First-principles data

We ran vdW-DF-cx on Pb3ZnSTe3 (R3m) and found that its theoretical VBM–CBM gap is 0.71 eV.
We ran HSE06 on GdPd2Si2 (I4/mmm) (-1.5% uniaxial strain along [001]) and found that its theoretical VBM–CBM gap is 0.00 eV.
We ran HSE06 on Ga2Ti2O7 (C2/m) and found that its theoretical VBM–CBM gap is 4.67 eV.
We ran PBE0+SOC on monoclinic C8H7PO2 (P21) and found that its theoretical VBM–CBM gap is 4.25 eV.
When tetragonal CoNi2Si2 (I4/mmm) is calculated with PBEsol, the theoretical VBM–CBM gap is 0.00 eV.
We ran PBEsol on orthorhombic AgBaTe3Y (Cmcm) and found that its theoretical VBM–CBM gap is 0.56 eV.
We ran HSE06 on hexagonal Al3PdRh2Zr3 (P-62m) and found that its theoretical VBM–CBM gap is 0.00 eV.
When Al6PAs5 (R3) is calculated with PBEsol, the theoretical VBM–CBM gap is 1.64 eV.
We ran QSGW on orthorhombic HfO4Pt (Cmmm) and found that its theoretical VBM–CBM gap is 2.94 eV.
We ran GW (G0W0 from HSE06) on tetragonal urea (CH4N2O) (at 6 GPa) and found that its theoretical VBM–CBM gap is 8.45 eV. As measured, CH4N2O (P-421m) at ambient pressure has an optical gap of 6.18 eV (optical data).
We ran r2SCAN on MnNi7 (Im-3m) (on the lattice of MnFe7) and found that its theoretical VBM–CBM gap is 0.00 eV.
We ran MGGAC on K2Se5 (C2/m) (at 4 GPa) and found that its theoretical VBM–CBM gap is 1.38 eV.